First-principles data

Formula  Space group  System  Functional  Remark  Result  expt.
AlAs  -  -  GW (G₀W₀@LDA)  -  calculated E_gap 1.9 eV  band gap 2.16 eV (298 K)
Mn2Ta2O7  Fd-3m, No. 227  -  MACE-MPA-0 (machine-learned potential)  not the ground state  atomic volume 13 Å³/atom  -
Ti2Pt2SSe7  P3m1, No. 156  +5.4% shear deformation between [1-100] and [11-20]  GFN1-xTB (tight binding)  -  calculated E_gap 0.0 eV  -
ZrCo3B2  P6/mmm, No. 191  ε_[11-20] = +1%, uniaxial  r2SCAN meta-GGA  -  density of states within about 0.2 eV of the Fermi energy 0.501 states/eV per atom; E_strain 0.959 meV per atom; uniaxial stress (tension positive) 3.056 GPa  -
Ba3HfTi2O9  Pmm2, No. 25  -  DFT (PBE)  -  formation energy from the elements -3.2 eV per atom  -
PdAuAg2  Pmm2, No. 25  -3% (001) biaxial strain  DFT (PBE)  doubtful: the k-mesh, or the interpolation on it, may be too coarse  density of states within about 0.2 eV of the Fermi energy 0.291 states/eV per atom; mean Fermi velocity ⟨vF⟩ 9.514 10⁵ m/s  -
MnFePtNi9  P4mm, No. 99  -0.8% (110) biaxial strain  MACE-MPA-0 (machine-learned potential)  -  E_strain 1.848 meV per atom; mean in-plane normal stress in the tension-positive convention -3.208 GPa  -
PtS2  Pa-3, No. 205  -  PET-OMAD-S (machine-learned potential)  -  atomic volume 16 Å³/atom  PtS2 (P-3m1): volume 18.26 Å³/atom (diffraction)
hexagonal WN  P-6m2, No. 187  -1.5% (0001) biaxial strain  r2SCAN meta-GGA  without LO-TO splitting  highest Γ-point phonon frequency 487 cm-1  -
Ga3NPAs  Imm2, No. 44  -  PET-MAD-S 1.6 (machine-learned potential)  -  Hill shear modulus 57.80 GPa; Young's modulus E in the Hill approximation 144.8 GPa; Voigt-Reuss-Hill Poisson ratio ν_VRH 0.252; Vickers hardness (empirical model) 8.727 GPa; polycrystalline longitudinal elastic wave velocity vl 5.816 km/s; polycrystalline shear wave velocity 3.347 km/s  -
ZrHfSe4  P-4m2, No. 115  -  DFT (PBEsol)  -  formation energy from the elements -1.1 eV per atom  -
CdGeSe2  P-6m2, No. 187  -  rVV10  doubtful  density of states within about 0.2 eV of the Fermi energy 0.495 states/eV per atom  -
WMo2N3  P-3m1  -  PET-MAD-S 1.6 (machine-learned potential)  -  bulk modulus B0 308 GPa  -
ZnMn2Te4  Fd-3m, No. 227  +1.6% (110) biaxial strain  DFT (PBE)  -  density of states within about 0.4 eV of the Fermi energy 0.467 states/eV per atom; spin polarization P close to the Fermi level 47.81 %; largest on-site spin moment 3.715 μ_B; E_strain 2.855 meV per atom; mean in-plane normal stress in the tension-positive convention 1.181 GPa  -
ζ′-Ag2Ga  -  -  DFT (PBEsol)  -  lattice constant a 7.650 Å; unit cell dimension c 2.886 Å; theoretical density 9.720 g/cm3; mean NN distance 2.708 Å  -
GeSi2N4  Cc, No. 9  uniaxially strained by +1.6% along [100], zero transverse strain  SevenNet-0+D3(BJ) (machine-learned potential)  -  E_strain 2.757 meV per atom; uniaxial stress (tension positive) 5.424 GPa  -
PbGeBi2  R3m, No. 160  -  PET-MAD-S 1.6 (machine-learned potential)  doubtful: it relaxed to a cell whose proportions differ from the given one's by over 8%  elastic stiffness coefficient c44 4.05 GPa  -
MoReS2Se2  P-6m2, No. 187  -  PBE+D3(BJ)  -  lattice constant a 3.254 Å; unit cell dimension c 12.15 Å; theoretical density 7.511 g/cm3; mean NN distance 2.457 Å  -
Mn3CuF8  P2/m  -  SevenNet-l3i5 (machine-learned potential)  without LO-TO splitting  highest Γ-point phonon frequency 381 cm-1  -
YAl3O6  R3  +2.4% uniaxial strain along [0001], other dimensions held  GLLB-SC  doubtful  reciprocal of the direction-averaged inverse hole effective mass 2.257 m0  -
SnSi2O6  C222  on the lattice of GeSi2O6  DFT (PBE)  doubtful  reciprocal of the direction-averaged inverse hole effective mass 2.135 m0  -
InTaAs2I2  Pm, No. 6  P = 1 GPa  r2SCAN meta-GGA  -  calculated min. direct gap 0.800 eV  -
Na4BaS2Br2  P4/mmm, No. 123  -  PW91  -  conduction-band effective mass 0.34 m0  -
MgGa2As2  R-3m, No. 166  -  DFT-LDA  -  atomic volume 21 Å³/atom  -
ZrTiS4  Cmmm, No. 65  -  DFT (PBE)  -  formation energy from the elements -1.3 eV per atom  -
Ba2ZrTiO6  P4mm  -2% uniaxial strain along [100]  HSE03  -  calculated min. direct gap 3.851 eV  -
Sn6C5Ge  P3m1, No. 156  -  optB88-vdW  doubtful  density of states within about 0.4 eV of the Fermi energy 0.140 states/eV per atom  -
YGa2AlN4  Pm  -  r2SCAN+rVV10  -  reciprocal of the direction-averaged inverse hole effective mass 2.774 m0  -
Au4Al5Sn3  P-42m, No. 111  -  r2SCAN+SOC  doubtful: it includes the strain energy of another functional's geometry  formation energy from the elements -0.3 eV per atom  -
HfNbO4  P-4m2  -2.4% uniaxial strain along [110]  SevenNet-l3i5 (machine-learned potential)  -  E_strain 6.044 meV per atom; uniaxial stress (tension positive) -6.918 GPa  -
CuAu-ordered AlGaAs2  P-4m2, No. 115  -  DFT (PBE)  -  lowest zone-center optical phonon frequency (negative if imaginary) 86.31 cm-1  -
Co5Pt2Cu  P3m1, No. 156  -  EAM (force field)  -  Hill shear modulus 51.60 GPa; Young's modulus E in the Hill approximation 141.8 GPa; elastic stiffness coefficient c11 255.8 GPa; elastic stiffness coefficient c12 171.1 GPa; elastic stiffness coefficient c13 136.7 GPa; elastic stiffness coefficient c33 286.3 GPa  -